Computed values

Task: estimate the PET-OMAD-S (machine-learned potential) result for NbPt2Si3 in Pmc2_1, orthorhombic.
Answer: volume 15.1 Å³ per atom

Q: What does GGA-PBEsol give for Sn9C in Cm?
A: The volume is 30.1 Å³ per atom.

Task: estimate the r²SCAN result for hexagonal Ni2In.
Answer: volume 13.7 Å³ per atom
As measured, it has a volume of 13.56 Å³/atom (diffraction).

Task: estimate the LDA result for C in Fd-3m (-3% uniaxial strain along [001]).
Answer: volume 5.4 Å³ per atom
In the lab, unstrained C (Fd-3m) shows a volume of 5.67 Å³/atom (293 K, diffraction).

Task: estimate the GGA-PBEsol result for TiTaCo3Al3 in Pmm2, orthorhombic (under 3 GPa).
Answer: volume 13.0 Å³ per atom

Q: What does GGA-PBE give for CaCoOS in Pmmm, orthorhombic?
A: The volume is 16.7 Å³ per atom.

Q: What does vdW-DF-C09 give for WP in P-6m2?
A: The volume is 14.5 Å³ per atom.
In experiments on WP (Pnma), the volume is 14.39 Å³/atom (diffraction).

Q: What does GGA-PBEsol give for Cu2Au in P63/mmc (at 6 GPa)?
A: The volume is 13.2 Å³ per atom.

Q: What does GGA-PBEsol give for CrFe2 in Fmmm, orthorhombic?
A: The volume is 10.9 Å³ per atom.

Task: estimate the rev-vdW-DF2 result for rock-salt SnSe in Fm-3m, cubic (remark: doubtful).
Answer: volume 27.3 Å³ per atom
As measured, it has a volume of 27.27 Å³/atom (diffraction).

Q: What does MACE-MPA-0 (machine-learned potential) give for Cu2NF in P-4m2, tetragonal (under 5 GPa)?
A: The volume is 11.4 Å³ per atom.

Task: estimate the EAM (force field) result for W4Mo3 in C2/m (+0.75% uniaxial strain along [001]).
Answer: volume 15.9 Å³ per atom

Q: What does GGA-PBEsol give for BaCaHf2O6 in P4/mmm, tetragonal?
A: The volume is 13.9 Å³ per atom.

Task: estimate the EAM (force field) result for ZrCo2 in Fd-3m.
Answer: volume 13.9 Å³ per atom
Experimentally, it has a volume of 13.89 Å³/atom (diffraction).

Task: estimate the GGA-PBE result for Co2NiMn in I4/mmm, tetragonal.
Answer: volume 11.4 Å³ per atom

Task: estimate the PET-OMat-S (machine-learned potential) result for sinoite (Si2N2O).
Answer: volume 12.2 Å³ per atom
As measured, Si2N2O (Cmc21) has a volume of 11.70 Å³/atom (diffraction).

Task: estimate the PW91 result for GaAl2N3 in P3m1, trigonal (P3m1 ordered phase, 33% dissimilar pairs).
Answer: volume 11.1 Å³ per atom

Task: estimate the GGA-PBEsol result for Ba2HfZrP4 in P4mm, tetragonal.
Answer: volume 27.6 Å³ per atom

Task: estimate the GGA-PBEsol result for AgNO3 in R3m.
Answer: volume 12.0 Å³ per atom
In experiments on AgNO3 (Pbca), the volume is 12.97 Å³/atom (diffraction).

Q: What does rVV10 give for orthorhombic PtSi?
A: The volume is 15.9 Å³ per atom.
Experiment gives it a volume of 14.79 Å³/atom (diffraction).

Task: estimate the PET-OMAD-S (machine-learned potential) result for Ba2TiHfO6 in Fm-3m, cubic (under 8 GPa).
Answer: volume 12.8 Å³ per atom

Q: What does GGA-PBE give for Cs2SnBr3I3 in Fmm2, orthorhombic ((100)-plane biaxial strain: -2.4%)?
A: The volume is 43.4 Å³ per atom.

Q: What does GFN1-xTB (tight binding) give for Si5GeN8 in Pm (-0.8% biaxial strain in the (100) plane)?
A: The volume is 11.5 Å³ per atom.

Q: What does GGA-PBE give for InGaPAs in Pmm2, orthorhombic (-1.2% strain applied along the [010] axis)?
A: The volume is 24.9 Å³ per atom.